MnI2 (space group P-3m1) / vdW-DF2 / μ_spin(Mn) 4.45 Bohr magnetons [measured: ordered moment 4.6 μB (trigonal, for Mn, 1.3 K)]
Mn3Sn (space group P63/mmc) / SCAN / μ_spin(Mn) 3.90 Bohr magnetons [measured: ordered moment 3 μB (hexagonal, AB-stacked breathing kagome, for Mn, neutron diffraction)]
FeB-type MnB / r2SCAN0 / μ_spin(Mn) 3.52 Bohr magnetons
rock-salt MnO (space group Fm-3m) / MS2 / μ_spin(Mn) 4.12 Bohr magnetons [measured: ordered moment 4.79 μB (for Mn)]
LuMnO3 (space group P63cm) / r2SCANh / μ_spin(Mn) 3.22 Bohr magnetons [measured: ordered moment 3.3 μB (for Mn, 10 K, neutron powder diffraction)]
2-MnP4 (space group P-1) / BEEF-vdW / μ_spin(Mn) 0.00 Bohr magnetons
thortveitite-type Mn2P2O7 (space group C2/m) / r²SCAN / μ_spin(Mn) 4.22 Bohr magnetons
La4Cu6MnS10 (space group P-1) / LDA / μ_spin(Mn) 3.96 Bohr magnetons
calcite-type MnCO3 / BLYP / μ_spin(Mn) 4.23 Bohr magnetons [measured: ordered moment 5 μB (calcite, for Mn)]
Cs2KMnF6 (space group Fm-3m) / SCAN / μ_spin(Mn) 3.24 Bohr magnetons
Mn15Si26 (space group I-42d) / vdW-DF-cx / μ_spin(Mn) 0.00 Bohr magnetons
Mn4Nb2O9 (space group P-3c1) / PBE+D3 (remark: D3 may have made this false) / μ_spin(Mn) 3.94 Bohr magnetons [measured: ordered moment 5 μB (for Mn, approximate, neutron diffraction)]